DFT results

When 1T-NiTe2 (space group P-3m1, No. 164) (+1% biaxial strain parallel to (0001)) is calculated with DFT-LDA, the volume is 22.0 Å³ per atom. In experiments on unstrained NiTe2 (P-3m1), the volume is 22.94 Å³/atom (diffraction).